Within r2SCAN, 4H-zinc sulphide (5 GPa) is found to have an isotropic average of the lattice thermal conductivity tensor at 300 K of 31.21 W/mK, an in-plane (⊥ c) lattice thermal conductivity at 300 K of 33.08 W/mK, a c-axis lattice thermal conductivity at 300 K of 27.49 W/mK and an average κ_L at 300 K (isotopically pure) of 35.97 W/mK. As measured, ZnS (cubic, F-43m) has a thermal conductivity of 27 W/(m K) (single crystal, undoped). As measured, ZnS (cubic, F-43m) at ambient pressure has a thermal conductivity of 26.6 W/(m K) (single crystal, 298 K). As measured, ZnS (wurtzite, P63mc) at ambient pressure has a thermal conductivity of 27 W/(m K) (in the basal plane). Within PET-MAD-S 1.6 (machine-learned potential), Rb2CuAgZn2Se4 in C2/m, No. 12 is found to have an arithmetic mean of the Voigt and Reuss shear moduli of 7.86 GPa, a VRH Young's modulus of 21.02 GPa, a highest Gamma-point phonon wavenumber of the calculated cell of 306.1 cm⁻¹, a VRH Poisson's ratio of 0.337, a longitudinal sound speed in the polycrystalline material of 2.565 km/s and an isotropic aggregate V_S of 1.271 km/s. Within PBEsol, Ta8Ir in I4/mmm is found to have a lowest q = 0 optical phonon frequency ν_opt (minus sign if imaginary) of 94.74 cm⁻¹. BaCa2As2 in P-3m1 was studied in LDA, where its E_f equals -1.2 eV/atom. Within optB88-vdW, La2Ni3PdAs4 in C222, No. 21 is found to have an electronic density of states near the Fermi level (within about 0.4 eV) of 0.521 states/eV per atom. BaCdCu in P-6m2 was studied in r²SCAN+D3(BJ)-ATM, where its atomic volume equals 29 A^3/atom. Within LDA, CuAu-ordered CuAlSe2 in P-4m2 is found to have an atomic volume of 20 A^3/atom. Experimentally, CuAlSe2 (I-42d) has a volume of 21.54 Å³/atom (diffraction). BeHg2Zn2Se5 in I-4m2 was studied in PBEsol, where its lowest q = 0 optical phonon frequency ν_opt (minus sign if imaginary) equals 25.00 cm⁻¹, its isotropic average of the lattice thermal conductivity tensor at 300 K equals 2.160 W/mK, its in-plane (⊥ c) lattice thermal conductivity at 300 K equals 2.610 W/mK and its average κ_L at 300 K (isotopically pure) equals 2.189 W/mK. Within r²SCAN+D3(BJ), CdO (cadmium oxide) in Pnma, No. 62 (constrained to the HgO lattice) is found to have a mean distance to the closest neighbouring atom of 2.119 Å and an average distance from the Cd site to its 2 nearest neighbors of 2.129 Å. Within PBEsol, Ga4P3As in P3m1, No. 156 is found to have an E_f of -0.4 eV/atom. Mg2SnSiN4 in I-42m, No. 121 was studied in PBE0, where its calculated E_gap equals 3.4 eV. Na2AcLuSe4 in P2/m, No. 10 was studied in r²SCAN+SOC (remark: doubtful: it includes the strain energy of another functional's geometry), where its E_f equals -1.9 eV/atom.